Calculated properties

Cu3SbSe4 [I-42m], +3% biaxial strain in the (001) plane by DFT (r2SCAN) => D(E) averaged from about 0.2 eV below to about 0.2 eV above EF 0.286 states/eV per atom, energy relative to the unstrained structure 8.293 meV atom⁻¹, average of the two in-plane principal stresses (tension taken as positive) 1.934 GPa
VWSe4 [P2_1/c], spins ferromagnetic by hybrid DFT (HSE06) => highest spin magnetic moment among all atomic sites 1.884 Bohr magnetons
MnP-type WP [Pnma], at 6 GPa by DFT (PBE) => largest W–ligand distance in the first coordination shell 2.533 Å, relative volume change -2.602 %
orthorhombic BaH2 by DFT (PBE) => density ρ 4.161 g cm⁻³, mean nearest-neighbour (NN) spacing 2.666 Å, a-axis lattice constant 6.822 Å, lattice constant b 4.157 Å, c 7.843 Å, mean first-shell distance at the H site 2.727 Å [experiment: density = 4.21 g/cm³ (C29), a = 6.792, b = 4.168, c = 7.858 Å (diffraction, on the paper's own axes)]